First-principles data

crystal, symmetry, system, lab value, functional, result
Rb₃NiO₂, P4₁2₁2, -, "a = 6.264, c = 14.742 Å (303 K, powder X-ray diffraction)", r2SCAN, unit-cell edge length a 6.279 angstrom; unit-cell edge length c 14.50 angstrom
NbNi₁₄Zn, P4/mmm, "Ru_Ni (site 4 of 5), site fraction 1/28", -, r2SCAN, unit-cell edge length a 5.019 angstrom; unit-cell edge length c 7.107 angstrom; mean dopant–neighbour distance over the 12 closest atoms 2.572 angstrom; per-atom volume change ΔV/V0 1.302 %
MgZnSeTe, R3m, "As substituting for Se, 1 in 7", -, r2SCAN, unit-cell edge length a 4.262 angstrom; unit-cell edge length c 21.09 angstrom; mean dopant–neighbour distance over the 4 closest atoms 2.490 angstrom; per-atom volume change ΔV/V0 0.046 %
TiCr, P6₃/mmc, -, -, r2SCAN, unit-cell edge length a 4.861 angstrom; unit-cell edge length c 8.276 angstrom
La₂Rh₄GaSn₃, C222, "Pb_Sn (4-fold site), site fraction 1/9", -, r2SCAN, unit-cell edge length a 6.318 angstrom; b 6.313 angstrom; unit-cell edge length c 10.66 angstrom; mean dopant–neighbour distance over the 4 closest atoms 2.663 angstrom; per-atom volume change ΔV/V0 0.517 %
Pt₅SnSb, P4/mmm, "In_Sb, site fraction 1/4", -, r2SCAN, unit-cell edge length a 4.024 angstrom; unit-cell edge length c 7.599 angstrom; mean dopant–neighbour distance over the 8 closest atoms 2.716 angstrom; per-atom volume change ΔV/V0 -0.095 %
Mg2ZnN2, I4/mmm, -, -, HSE06, unit-cell edge length a 3.129 angstrom; unit-cell edge length c 12.18 angstrom; theoretical density 3.956 g/cm³; nearest-neighbor distance averaged over all atoms 1.957 angstrom; minimum interatomic distance 1.828 angstrom
ordered W₀.₅Mo₀.₅Si₂C₃, P3m1, "Al_Si (site 1 of 4), site fraction 1/16", -, r2SCAN, unit-cell edge length a 3.109 angstrom; unit-cell edge length c 16.14 angstrom; mean dopant–neighbour distance over the 4 closest atoms 1.998 angstrom; per-atom volume change ΔV/V0 0.692 %